DFT results

## B12P6As3BiSb2 (Pm), neutral B vacancy (site 7 of 9), 24-atom cell
DFT (PBEsol) results
calculated energy gap between occupied and unoccupied states: 0.000 eV

## Ti2CN (I41/amd), B substituting for C, 25% B
DFT (PBE) results
a-axis lattice constant: 4.302 Å
cell length c: 8.629 Å
average distance from the impurity site to the 6 nearest atoms: 2.178 Å
per-atom volume change ΔV/V_0: 1.276 %

## intermetallic Cu6Zn (C2/m), (100)-oriented surface, 10.3 Å film
DFT (PBEsol) results
specific surface energy: 1.83 J m⁻²

## Cd3Se2S (Cmc2_1), (010)-oriented surface, 11.0 Å film
revTPSS results
CBM depth below vacuum: 4.38 eV

## molybdenum disulfide (MoS2), phosphorus atom occupying a sulfur lattice site (P_S) in a sheet, 1 in 24
DFT (r2SCAN) results
electron work function: 6.04 eV

## ordered Sn0.25Ge0.75Se0.5Te0.5 (Pm)
GLLB-SC results
conduction-band effective mass: 0.23 m_e

## orthorhombic calcium manganite, nitrogen atom occupying an oxygen lattice site (N_O) (5-fold site), 8.33% N
optB88-vdW results
remark: not the ground state
total spin moment m_s of the cell: 11 μB
largest local magnetic moment (spin contribution): 2.686 μB

## titanium dioxide-II, (001)-oriented surface, 4.9 Å film
SevenNet-l3i5 (machine-learned potential) results
specific surface energy: 0.76 J m⁻²
lab value: TiO2 (rutile, P42/mnm): mean surface energy 2.2 J/m² (calorimetry)

## LaI (P63/mmc)
PET-OMat-S (machine-learned potential) results
average volume per atom: 33.2 A^3/atom
lab value: volume 32.46 Å³/atom (diffraction)

## intermetallic Mg2Ag5 (Immm)
revTPSS results
electronic density of states near the Fermi level (within about 0.4 eV): 0.277 states/eV per atom

## indium antimonide (InSb), neutral indium self-interstitial (In_i), 32-atom cell, Sb-rich
PBE+D3(BJ) results
remark: doubtful
E_f: 1.34 eV

## intermetallic TiCoNi2Al2 (Amm2)
DFT (PBEsol) results
formation energy: -0.57 eV per atom

## ZrTi2N3 (zirconium titanium nitride) (Immm), (010)-oriented surface, 6.6 Å film
DFT (PBE) results
specific surface energy: 1.23 J m⁻²

## hexagonal iron germanide (P6/mmm), (10-10)-oriented surface, 15.6 Å film
DFT (r2SCAN) results
net magnetic moment μ: 1.03 μB/atom

## scheelite-type calcium molybdate, (001)-oriented surface, 11.6 Å film
HSE06@PBE results
CBM depth below vacuum: 3.54 eV

## HgZnCd4SSe5 (P1)
DFT (r2SCAN) results
conduction-band effective mass: 0.09 m_e

## Ca3MgTe8 (calcium magnesium telluride) (R-3)
DFT (r2SCAN) results
calculated energy gap: 1.99 eV

## intermetallic W5Mo2 (C2/m), (110)-oriented surface, 4.3 Å film
DFT (PBEsol) results
mean nearest-neighbour (NN) spacing: 2.484 Å
distance between the top and bottom atomic planes of the slab: 3.108 Å
minimum interatomic distance: 2.443 Å

## SiSb2O7 (P6_3/m)
DFT (PBE) results
formation energy: -1.50 eV per atom

## yttrium niobate (YNbO4) (P2/c), (001)-oriented surface, 13.1 Å film
PBE0@PBE results
calculated smallest valence-to-conduction band gap at the same k-point: 6.295 eV
lab value: bulk YNbO4 (C2/c): band gap 4.1 eV

## C54 TiSi2 (Fddd), (100) surface, 3.6 Å film
DFT (PBE) results
remark: doubtful: it includes the strain energy of another functional's geometry
specific surface energy: 1.96 J m⁻²

## WMoSeS3 (P3m1)
rev-vdW-DF2 results
formation energy: -0.89 eV per atom

## A-type lanthanum oxide, (0001)-oriented surface, 6.2 Å film
PBE0@PBE results
calculated smallest valence-to-conduction band gap at the same k-point: 6.205 eV
lab value: La2O3 (C-form, Ia-3): optical gap 5.6 eV (film, onset of strong absorption, UV absorption edge)

## RuNiSi4 (P4/mmm), (101) surface, 9.6 Å film
DFT (PBE) results
electron work function: 4.97 eV

## trigonal tellurium, (0001)-oriented surface, 11.9 Å film
DFT (PBE) results
ionization energy: 5.50 eV
lab value: Te (P3121): ionisation energy 4.9 eV (sum of gap and electron affinity)

## ZrGeSi4O12 (C222)
DFT (PBEsol) results
conduction-band effective mass: 0.67 m_e

## Pt3PdSi4 (platinum palladium silicide) (Pm), neutral vacancy on the palladium sublattice (V_Pd), 32-atom cell
DFT (PBEsol) results
electronic density of states near the Fermi level (within about 0.4 eV): 0.251 states/eV per atom

## AlVC2 (aluminum vanadium carbide) (P6_3mc), (10-10)-oriented surface, 14.2 Å film
DFT (PBEsol) results
specific surface energy: 1.94 J m⁻²

## B2Al3P4As (R3m), germanium atom occupying a phosphorus lattice site (Ge_P) (site 2 of 4), 1 in 16
hybrid DFT (HSE06) results
remark: doubtful
total spin moment m_s of the cell: 0.000 μB
largest local magnetic moment (spin contribution): 0.000 μB

## 2H-aluminum phosphide, (10-10)-oriented surface, 6.7 Å film
MS2 results
remark: doubtful: it includes the strain energy of another functional's geometry
specific surface energy: 0.91 J m⁻²

## intermetallic AuGa, (001) slab, about 13 Å thick, with Sn for the outermost Ga
RPBE results
electronic density of states near the Fermi level (within about 0.2 eV): 0.432 states/eV per atom

## rubidium bromide (RbBr), (001) slab, about 10 Å thick, with K for the outermost Rb
hybrid DFT (HSE06) results
calculated energy gap: 5.40 eV